Computed values

At the DFT-PBEsol level, TaMo6 (R-3m) (-1% biaxial strain in the (0001) plane) shows a V/N of 15 Å³ per atom.
According to SevenNet-0 (machine-learned potential), Na2ZnGeS3Te (Cm, No. 8) has a Hill shear modulus of 9.79 GPa, an isotropic Young's modulus in the Voigt–Reuss–Hill (VRH) scheme of 26.43 GPa, a νH of 0.350, an aggregate compressional wave velocity VP of 3.530 km/s, a speed of sound (shear waves, polycrystal) of 1.695 km/s and a θD^el of 194.4 K.
According to rigid-ion Morse (force field), rock-salt SrO (Fm-3m) (+1.2% shear strain between [001] and [110]) has a min. optical phonon freq. at Γ (imag. as negative) of 295.7 cm-1.
At the hybrid DFT (HSE06) level, Au3Cu (P63/mmc) shows a V/N of 16 Å³ per atom. Experimentally, Au3Cu (Pm-3m) has a volume of 15.58 Å³/atom (diffraction).